We ran HSE06 on rock-salt MgO and found that its BTE-calculated a-axis lattice thermal conductivity κ<sub>L</sub> at T = 300 K at the HSE06 level is 54.27 W/m·K, its bb component of the lattice thermal conductivity tensor at 300 K (BTE with HSE06 force constants) is 54.27 W/m·K, its κ<sub>L</sub>,c (300 K, BTE, HSE06) is 54.27 W/m·K, its Λ at κ<sub>cum</sub>/κ<sub>L</sub> = 0.5 (HSE06 phonon BTE, 300 K) is 40.9 nm, its isotopically pure mean κ<sub>L</sub> at 300 K (HSE06, BTE) is 61.03 W/m·K and its 4-phonon scattering normalised by total scattering for heat-transporting modes at 300 K (phonon Boltzmann equation, HSE06 hybrid DFT) is 11.0 %. In the lab, it shows a thermal conductivity of 37 W/(m K) (ceramic, 300 K).
When a (001)-oriented surface of tetragonal O1 Ti3 Zn1 (P4/mbm) is calculated with PBEsol, the γ<sub>surf</sub> is 1.83 J m⁻².
We ran r2SCAN on hexagonal O1 Sr1 Te1 Zn1 (P6<sub>3</sub>mc) and found that its G is 27 GPa and its modulus of elasticity is 69 GPa.
When hexagonal B1 Ba3 O3 P1 (P6<sub>3</sub>/mmc) is calculated with r2SCAN, the incompressibility is 49 GPa.
When orthorhombic Ba1 Cu2 Ge1 (Pmmn) is calculated with PBEsol, the ρ(300 K) is 33.6 μΩ-cm.
When orthorhombic C4 Er3 Ru1 (Immm) is calculated with r2SCAN, the G is 95 GPa and the modulus of elasticity is 241 GPa.
When monoclinic Bi2 C4 O6 (C2/m) is calculated with rev-vdW-DF2, the E<sub>f</sub> is -0.86 eV atom⁻¹.
When hexagonal Ca1 Li1 Pb1 (P-6m2) is calculated with r2SCAN, the E<sub>f</sub> is -0.60 eV atom⁻¹.
When a (01-12)-oriented surface of trigonal Cu1 Mn1 Sb2 (P-3m1) is calculated with r2SCAN, the work function Φ is 4.64 eV.
We ran r²SCANh on sphalerite ZnTe and found that its computed VBM–CBM gap is 2.34 eV. As measured, it has a band gap of 2.2 eV (approximate).
When tetragonal Be1 O7 Si2 Sr2 (P-42<sub>1</sub>m) is calculated with DD-RSH-CAM with spin-orbit coupling, the computed VBM–CBM gap is 9.10 eV.
We ran HSE06 on SrY4GeTe5 (C2/m) and found that its net magnetization is 0.00 μB per atom.
When orthorhombic Bi4 S3 Se3 (Pmc2<sub>1</sub>) is calculated with r²SCAN+rVV10, the incompressibility is 36 GPa.
We ran r2SCAN on monoclinic Ce2 O7 Si2 (P2<sub>1</sub>/c) and found that its mass density is 4.80 g/cc, its energy relative to competing phases is 6 meV/atom and its cohesive energy E<sub>c</sub> is 6.82 eV atom⁻¹. In the lab, Ce2 O7 Si2 (P21/c) shows a density of 4.81 g/cm³ (type G (pseudo-orthorhombic, P21/n), powder, 293 K, pycnometer).
We ran r2SCAN on tetragonal Mo2 Si1 (I4/mcm) and found that its electrical resistivity of a square nanowire 8 nm wide at 300 K (r2SCAN, with any SOC correction) is 27.9 μΩ-cm, its r2SCAN Drude scattering time τ of electrons at 300 K, including any SOC correction is 5.9 fs, its phonon-limited resistivity at 77 K from the Ziman formula (r2SCAN, including any spin-orbit correction) is 4.66 μΩ-cm, its plasma frequency ω<sub>p</sub> (r²SCAN, with any spin-orbit correction) is 4.85 eV, its phonon-limited (1/ρ)(dρ/dT) at T = 300 K is 0.375 % per K and its resistivity along the most resistive direction divided by that along the least resistive (r²SCAN, any spin-orbit correction included) is 2.33.
When monoclinic As1 Cd1 Sb1 (C2) is calculated with r²SCAN+rVV10, the incompressibility is 40 GPa.
When Pb3GeO8 (Immm) is calculated with r2SCAN, the E<sub>f</sub> is -1.10 eV atom⁻¹.
We ran r2SCAN on the (10-10) surface of Sr3Rh(CN)3 (P63/m) and found that its VBM depth below vacuum is 2.43 eV.
When monoclinic Ag2 S3 Si1 (Cc) is calculated with r²SCAN+rVV10, the incompressibility is 46 GPa.
We ran HSE06 on orthorhombic Cd1 Hg2 Se3 (Imm2) and found that its E<sub>f</sub> is -0.46 eV atom⁻¹.
When As4Se3S3 (Pmc21) is calculated with r²SCAN with independent particles and HSE06's gap, the polarization anisotropy of the absorption onset is 0.16 eV, the IPA optical dielectric constant is 15.88, the photovoltaic efficiency limit for an absorber thickness of 500 nm is 30.2 % and the abs. coeff. (589 nm) is 18.64 per μm.
We ran an optimally tuned hybrid with spin-orbit coupling on cubic Mg1 Se4 Zn3 (P-43m) and found that its computed VBM–CBM gap is 3.17 eV.
We ran r²SCAN+rVV10 on monoclinic Hf1 K3 S3 (C2/m) and found that its mass density is 3.13 g/cc, its energy relative to competing phases is 62 meV/atom and its cohesive energy E<sub>c</sub> is 4.17 eV atom⁻¹.
When a (100)-oriented surface of tetragonal La2 Sr1 Te4 (I-42d) is calculated with r²SCAN+rVV10 (remark: may be polar), the γ<sub>surf</sub> is 0.81 J m⁻².
When a (10-10)-oriented surface of hexagonal In1 N2 Y3 (P6<sub>3</sub>/mmc) is calculated with r2SCAN, the γ<sub>surf</sub> is 1.08 J m⁻².
When monoclinic Cr3 Te6 Tl2 (C2/m) is calculated with r²SCAN, harmonic, the upper limit of the r2SCAN phonon spectrum is 228 1/cm, the softest cell-doubling zone-boundary phonon in r2SCAN (imaginary frequencies given as negative) is 23 1/cm, the high-to-low edge ratio of the lowest-lying vibrational band gap at the r2SCAN level (1 if no gap opens) is 1.57 and the harmonic ρc_v(298 K) from r2SCAN is 1.326 MJ/(m³·K).
When monoclinic C3 Nb2 V2 (C2/m) is calculated with r²SCAN, for the best-conducting or the mean polarisation (remark: above a zero of ε1 at 1.13 eV that is too damped to count), the lowest plasmon resonance energy (max-conductivity or avg. polarization) is 23.09 eV.
We ran r2SCAN on hexagonal Au1 Li4 Mg1 (P6/mmm) and found that its E<sub>f</sub> is -0.28 eV atom⁻¹.
We ran r2SCAN on tetragonal Ag1 Al1 Cd2 S4 (I-4) and found that its G is 19 GPa and its modulus of elasticity is 52 GPa.
When ScTi2N (R-3m) is calculated with r2SCAN, the E<sub>f</sub> is -0.95 eV atom⁻¹.
When B2 CaO is calculated with PBE0, the static dielectric constant is 52.0. Experimentally, CaO (Fm-3m) has a static permittivity of 11.1 (infrared dielectric response).
We ran r2SCAN on monoclinic Ta11 W5 (Pm) and found that its E<sub>f</sub> is -0.04 eV atom⁻¹.